At the r2SCAN level, orthorhombic VMn2C(021) [Pnma] shows a work function Φ of 4.18 eV.
At the HSE06 level, cubic Zr2SiN4 [Fd-3m] shows a calculated E_gap of 0.00 eV.
According to r²SCAN+rVV10, trigonal HgReCl6 [P3_112] has a largest atomic magnetic moment of 1.75 Bohr magnetons, a spontaneous magnetization of 0.00 T and an energetic preference for ferromagnetism over the lowest-lying alternative ordering of -40 meV per magnetic atom.
At the r2SCAN level, rhombohedral Hf2MnAl3 [R-3m] shows a crystallographic density Dx of 8.08 g/cm³, a signed distance to the hull of all other phases (positive above) of 9 meV atom⁻¹, an atomization energy per atom of 4.96 eV atom⁻¹ and a density of states at the Fermi level of 0.74 per eV per atom.
According to r²SCAN+rVV10, rhombohedral Sb2TeSe2(01-18) [R3m] has a surface energy per unit area of 0.33 J/m^2.
At the HSE06+D3 level, rhombohedral ZnTe [R3m] shows a volume of 27.5 A^3/atom. As measured, ZnTe (F-43m) has a volume of 28.22 Å³/atom (diffraction).
According to r²SCAN+rVV10, tetragonal Si3BP5 [P-4] has a volume of 17.0 A^3/atom.
At the PBEsol level, monoclinic CoTi2Se4 [C2/m] shows a volume of 17.3 A^3/atom.